Calculated properties

compound, symmetry, system, experiment, functional, remark, enthalpy of formation [eV atom⁻¹]
orthorhombic GaAl5P6, #25, -, -, RPBE, -, -0.59
tetragonal Fe3Ni2, #139, -, -, PBEsol, doubtful: it includes the strain energy of another functional's geometry, -0.01
monoclinic IrPt3Si4, #6, -, -, r2SCAN, -, -0.74
monoclinic ordered Sb2Se1.5S1.5, #10, "sheet, 1L", -, r²SCAN+rVV10, -, -0.23
orthorhombic platinum monogermanide, -, -, formation enthalpy = -91 kJ/mol (by direct synthesis calorimetry), PBEsol, -, -0.52
SiGe5P6, -, sheet, -, PBE, -, -0.04
Mg3BrCl5, -, sheet, -, PW91, -, -1.90
GeSiO4, P21/c, -, -, r2SCAN, -, -2.33
SnSi2Ge2, Cm, -, -, PBE, doubtful: it includes the strain energy of another functional's geometry, 0.08
hexagonal CrSi (chromium monosilicide), #194, -, "CrSi (P213): formation enthalpy = -53.3 kJ/mol (298 K, Knudsen effusion mass spectrometry)", LDA, doubtful: it includes the strain energy of another functional's geometry, 0.59
wurtzite gallium(III) nitride, -, -, formation enthalpy = -130 kJ/mol (a quantity whose measured values have been debated), revPBE+D3(BJ), doubtful: it includes the strain energy of another functional's geometry, -0.46
cubic Nb3Au, #223, -, -, PBE, -, -0.11
Hf3S3TeSe2, P31m, -, -, MACE-MPA-0 (machine-learned potential), doubtful: it includes the strain energy of another functional's geometry, -1.37
rhombohedral AgSnTeSe, #160, -, -, PBE, -, -0.22
trigonal ZrSSe, #156, "sheet, 1L", -, rSCAN, doubtful: it includes the strain energy of another functional's geometry, -1.69
CrB-type BaPb, -, -, formation enthalpy = -150 kJ/mol, AM05, -, -0.67
orthorhombic Zn3Ag, #44, -, Zn3Ag (P63/mmc): formation enthalpy = -21.8 kJ/mol (298 K), PET-MAD-S 1.6 (machine-learned potential), -, -0.05
rhombohedral Zn6S4TeSe, #146, -, -, PBEsol, -, -0.70
cubic ordered Hf0.5Zr0.5Mo2, #216, -, -, RPBE, doubtful: it includes the strain energy of another functional's geometry, -0.16
tetragonal BaSr3Ca2Mo2O12, #115, -, -, PBE, -, -2.66
A-type Lu2O3, P-3m1, -, Lu2O3 (Ia-3): formation enthalpy = -1878.2 kJ/mol (298.15 K), PBE+D3(BJ), doubtful: it includes the strain energy of another functional's geometry, -3.56
Al2InB3Sb6, Cm, -, -, PBEsol, -, 0.37
monoclinic ordered PbS0.8Se0.2, #12, -, -, rSCAN, doubtful: it includes the strain energy of another functional's geometry, -0.67
beta-TaNO, -, -, -, PBE, doubtful: it includes the strain energy of another functional's geometry, -1.92